DFT (PBEsol) run on LaCd2 (P6/mmm) (remark: without LO-TO splitting) finished: highest Γ-point phonon frequency = 137 cm^-1
r2SCAN+D3(BJ) run on GaAlBN3 (Cm), pressure: 4 GPa finished: longest center-to-vertex distance in the N coordination polyhedron = 1.837 Å, volume strain ε_V = -1.942 %
DFT (PBE) run on InAlN2 (P3m1), +1% uniaxial strain along [0001] finished: E_strained − E_unstrained = 1.085 meV/atom, uniaxial stress σ (positive in tension) = 2.766 GPa
rigid-ion Morse (force field) run on zirconium germanate (P21/c) finished: lowest optical-branch frequency at the BZ center (negative for an imaginary mode) = 166.1 cm^-1
DFT (PBEsol) run on PtNi3GeSi3 (Pm), +2% uniaxial strain along [100] finished: density of electronic states g(E) within roughly 0.2 eV on either side of the Fermi level = 0.291 states/eV per atom, E_strained − E_unstrained = 2.879 meV/atom, uniaxial stress σ (positive in tension) = 3.455 GPa
DFT (PBE) run on CoNi3Si4 (Pm) finished: lattice parameter a = 5.226 Å, b-axis lattice constant = 3.233 Å, unit cell dimension c = 5.728 Å, ρ = 5.960 g cm⁻³, average nearest-neighbor distance = 2.280 Å, angle between the a and c axes of the conventional cell = 90.17 deg
DFT (PBEsol) run on Hf5CN4 (I4/mmm), ε = -4.5% along [110], all other strain components zero finished: density of electronic states g(E) within roughly 0.2 eV on either side of the Fermi level = 0.254 states/eV per atom
DFT (PBE) run on HgZnSTe (R3m), at 8 GPa finished: average volume per atom = 24.7 A^3/atom
DFT (PBE) run on ordered Hf0.5Ti0.5Cr2 (P-3m1) finished: average volume per atom = 14.1 A^3/atom
DFT (PBEsol) run on La2ReO5 (I4/m), -1.5% uniaxial strain along [110], other dimensions held finished: average nearest-neighbor distance = 2.096 Å, minimum first-shell distance around O = 1.924 Å, longest center-to-vertex distance in the O coordination polyhedron = 2.386 Å
rev-vdW-DF2 run on Pt2ZnCoO4 (P2/m) finished: density of electronic states g(E) within roughly 0.2 eV on either side of the Fermi level = 0.583 states/eV per atom
DFT (PBEsol) run on ordered W0.5Mo0.5S2, nanosheet finished: mean 2D Young's modulus = 119.7 N/m
LDA (VWN) run on Nb2VRe (P2/m), -1% uniaxial deformation along [010] finished: density of electronic states g(E) within roughly 0.2 eV on either side of the Fermi level = 0.735 states/eV per atom, mean Fermi velocity ⟨v_F⟩ = 5.240 10⁵ m/s
DFT (PBEsol) run on Ta2Cr3NbC6 (Pmmm), -0.75% uniaxial deformation along [010] finished: average volume per atom = 10.0 A^3/atom
DFT (PBE) run on ordered Sc0.5In0.5N (P4/mmm), +3% uniaxial deformation along [001] (remark: without LO-TO splitting) finished: highest Γ-point phonon frequency = 452 cm^-1
MEAM (force field) run on NiFeCo (I4mm) finished: G_H = 70.22 GPa, aggregate Young's modulus Y (VRH) = 187.9 GPa, elastic stiffness constant C11 = 345.6 GPa, elastic stiffness constant C12 = 85.07 GPa, elastic stiffness constant C13 = 148.3 GPa, elastic stiffness constant C33 = 284.9 GPa [experimental value: NiFeCo (alloy, Fm-3m): shear modulus = 65 GPa (isotropic average from single-crystal sound velocities), Young's modulus = 174 GPa (isotropic average from single-crystal sound velocities)]